formula & space group & case & theory & result & experimental value \\
\hline
Cs3RbN6I2 & P4, no. 75 & - & DFT-PBEsol & ε_s 7 & - \\
CdSb2 & I4122 & - & MACE-MPA-0 (machine-learned potential) & modulus of rigidity (Hill average) 10.69 GPa; Young's modulus (Voigt–Reuss–Hill average) 28.39 GPa; C11 31.38 GPa; C12 23.65 GPa; C13 24.32 GPa; C33 44.83 GPa & - \\
AgCaScF6 (silver calcium scandium fluoride) & P3, no. 143 & - & DFT (r2SCAN) & K_0 107 GPa & - \\
AuCd-type MoIr & - & -1% biaxial strain in the (001) plane & DFT-PBEsol & a 4.365 Å; lattice parameter b 2.718 Å; lattice constant c 4.828 Å; density 16.71 g/cm³; mean nearest-neighbour distance 2.680 Å; shortest bond length from Ir to its first coordination sphere 2.680 Å & MoIr (Pmma): a = 4.429, b = 2.752, c = 4.804 Å (polycrystal, X-ray powder diffraction, on the paper's own axes) \\